When BaLaNiRuO6 in I-4, tetragonal is calculated with DFT-HSE06, the mean atomic volume is 12.5 Å³ per atom.

When the Ir-Fe-Ni compound Ir6Fe3Ni5 in Amm2, orthorhombic is calculated with DFT-r2SCAN (remark: doubtful), the mean atomic volume is 12.6 Å³ per atom.

We ran DFT-PBEsol on BaBi2B2O7 in R32, rhombohedral and found that its mean atomic volume is 14.3 Å³ per atom.

When ordered MgSiP0.5As1.5 in P1, triclinic is calculated with DFT-HSE06, the mean atomic volume is 22.6 Å³ per atom.

We ran DFT-HSE06 on Li2TlAsSeS3 in Cm and found that its mean atomic volume is 23.6 Å³ per atom.

In the lab, SiO2 (P3221) shows a volume of 12.58 Å³/atom (diffraction). We ran MACE-MPA-0 (machine-learned potential) on α-quartz SiO2 in P3_221, trigonal and found that its mean atomic volume is 13.4 Å³ per atom.

We ran PET-OMAD-S (machine-learned potential) on Sc8C2N2Se3S in C2/m and found that its mean atomic volume is 15.1 Å³ per atom.

We ran MACE-MPA-0 (machine-learned potential) on ordered Cd0.8Hg0.2Te in I-4m2, tetragonal and found that its mean atomic volume is 36.9 Å³ per atom.

When LiLa2SbO6 (P21/c) is measured, the volume is 12.81 Å³/atom (diffraction). When LiLa2SbO6 in P2_1/c, monoclinic is calculated with DFT-PBEsol, the mean atomic volume is 12.7 Å³ per atom.

When GaB2P3 in Imm2 is calculated with DFT-r2SCAN, the mean atomic volume is 14.2 Å³ per atom.

Measurements on KAgSe (P4/nmm) find a volume of 25.84 Å³/atom (diffraction). We ran DFT-PBEsol on the potassium silver selenide KAgSe in P4/nmm, tetragonal and found that its mean atomic volume is 25.1 Å³ per atom.

We ran PET-OMAD-S (machine-learned potential) on the lanthanum yttrium indium selenide LaY2In3Se6 in C2/m, monoclinic and found that its mean atomic volume is 28.2 Å³ per atom.

We ran DFT-PBEsol on Ca3Cu3AsPSb in P-62c, hexagonal and found that its mean atomic volume is 18.7 Å³ per atom.

When Ca2SiO4 (P21/c) is measured, the volume is 12.32 Å³/atom (diffraction). When K2NiF4-type Ca2SiO4 in I4/mmm is calculated with DFT-PBEsol, the mean atomic volume is 10.5 Å³ per atom.

When the tantalum vanadium silicide TaV4Si in Cmmm, orthorhombic is calculated with PET-OMat-S (machine-learned potential), the mean atomic volume is 14.2 Å³ per atom.

When Zn2SnSe2S2 in P2, monoclinic is calculated with revTPSS, the mean atomic volume is 23.4 Å³ per atom.